Computed values

Task: estimate the PBEsol result for La₂ScYO₆ (P4/mmm).
Answer: crystallographic density Dx 5.883 g/cc, mean nearest-neighbour (NN) spacing 2.212 angstrom, length of lattice vector a 4.162 angstrom, cell parameter along the c axis 8.273 angstrom and average of the 6 shortest interatomic distances from the Y site 2.105 angstrom

Q: What does r2SCAN+D3(BJ) give for CsHgAs₃O₆ (R3)?
A: The hole effective mass mh* harmonically averaged over directions is 0.940 m₀.

Task: estimate the PBE result for HfZr₂Nb₂O₁₀ (R3̄m) (-1% biaxial strain in the (0001) plane).
Answer: E_strain 1.547 meV per atom and ⟨σ∥⟩ (tension positive) -2.518 GPa

Q: What does PBE give for TiTaNb5Ru7 (Amm2) (+2% uniaxial strain along [100])?
A: The calculated energy band gap is 0.0 eV.

Task: estimate the RPBE result for Zr₂TiSiO₈ (Cmm2).
Answer: calculated Eg^dir 2.217 eV

Q: What does MACE-MPA-0 (machine-learned potential) give for HfWO₄ (P4/mmm)?
A: The lowest zone-centre optic mode frequency (negative when imaginary) is -38.32 cm⁻¹.

Q: What does rev-vdW-DF2 give for K₃BaSe₂I (P4/mmm)?
A: The shear modulus (VRH average) is 9.92 GPa, the polycrystalline Young's modulus (Hill) is 25.28 GPa, the C11 is 46.20 GPa, the C12 is 6.64 GPa and the C13 is 3.01 GPa.

Task: estimate the r2SCAN result for anatase titanium(IV) oxide (I4₁/amd) (-1% biaxial strain in the (100) plane).
Answer: hole effective mass mh* harmonically averaged over directions 1.440 m₀, E_strain 2.283 meV per atom and ⟨σ∥⟩ (tension positive) -3.295 GPa
Experimentally, unstrained TiO2 (anatase, I41/amd) has a hole mass of 0.8 m_e.

Q: What does PBEsol give for Pd₂NiPtGe₄ (Pm) (+3% biaxial strain in the (100) plane, other dimensions held)?
A: The near-Fermi-level density of states (DOS, window half-width ≈ 0.2 eV) is 0.334 states/eV per atom, the E_strain is 25.23 meV per atom and the ⟨σ∥⟩ (tension positive) is 8.009 GPa.

Q: What does LAK give for TaNiSi (F4̄3m)?
A: The lowest zone-centre optic mode frequency (negative when imaginary) is 229.4 cm⁻¹.

Q: What does MACE-MPA-0 (machine-learned potential) give for ordered Ge₀.₈Sn₀.₂Se (R3̄m)?
A: The C44 is 48.30 GPa, the VRH Poisson's ratio is 0.288, the polycrystalline P-wave velocity is 4.152 km s⁻¹, the transverse wave speed cT in a polycrystalline solid is 2.264 km s⁻¹ and the Debye temperature ΘD from the average sound velocity is 262.1 K.

Task: estimate the PBEsol result for Cd₂Hg₃ZnTe₆ (P3m1) (P3m1 order with 30% unlike pairs).
Answer: volume per atom 33 Å3/atom

Task: estimate the r2SCAN result for TiGeSi₂O₈ (P3m1) (at 20 GPa).
Answer: volume per atom 17 Å3/atom

Task: estimate the LDA result for B3 aluminum monophosphide (+2.4% biaxial strain in the (110) plane) (remark: without LO-TO splitting).
Answer: top zone-centre optical mode 426 cm⁻¹
Measurements on unstrained AlP (F-43m) find a zone-centre TO phonon of 54.6 meV (300 K).

Q: What does PBEsol give for CoAu₂Cu (C2/m) (-1% biaxial strain in the (100) plane)?
A: The magnetization M is 0.4 Bohr magnetons per atom.

Task: estimate the GLLB-SC result for CsBe2BO3F2 (R32).
Answer: calculated energy band gap 10.7 eV
As measured, CsBe2BO3F2 (R32) has an optical gap of 8.23 eV (UV absorption edge).

Q: What does PBEsol give for B2 TiRu (Pm-3m)?
A: The length of lattice vector a is 3.045 angstrom, the crystallographic density Dx is 8.758 g/cc, the mean nearest-neighbour (NN) spacing is 2.637 angstrom, the shortest bond length from Ru to its first coordination sphere is 2.637 angstrom and the longest Ru bond length in the first coordination shell is 2.637 angstrom.
Measurements on TiRu (Pm-3m) find a = 3.067 Å (B2).

Task: estimate the PBEsol result for SiGe3O8 (Immm) (-1.5% biaxial strain in the (001) plane).
Answer: length of lattice vector a 5.589 angstrom, unit-cell edge length b 6.075 angstrom, cell parameter along the c axis 6.218 angstrom, crystallographic density Dx 5.883 g/cc, mean nearest-neighbour (NN) spacing 1.811 angstrom and shortest bond length from O to its first coordination sphere 1.780 angstrom

Task: estimate the PBEsol result for ordered MnSe₀.₅Te₀.₅ (P4̄m2) (remark: not the ground state).
Answer: formation energy from the elements 0.0 eV atom⁻¹

Task: estimate the PET-OMat-S (machine-learned potential) result for Li₃NiC₄ (Immm) (remark: without LO-TO splitting).
Answer: top zone-centre optical mode 1807 cm⁻¹

Task: estimate the r2SCAN result for Al5P2As2Sb (Imm2).
Answer: crystallographic density Dx 3.372 g/cc, mean nearest-neighbour (NN) spacing 2.447 angstrom, length of lattice vector a 4.028 angstrom, unit-cell edge length b 4.029 angstrom, cell parameter along the c axis 28.43 angstrom and average of the 4 shortest interatomic distances from the Al site 2.467 angstrom

Q: What does LAK give for Nb₄Te₃ (R3̄m)?
A: The near-Fermi-level density of states (DOS, window half-width ≈ 0.2 eV) is 0.976 states/eV per atom.

Q: What does MACE-MPA-0 (machine-learned potential) give for SnSiO4 (F-43m)?
A: The volume per atom is 23 Å3/atom.

Q: What does CHGNet 0.3.0 (machine-learned potential) give for AgCrSeTe (R3m) (at 2 GPa)?
A: The volume per atom is 27 Å3/atom.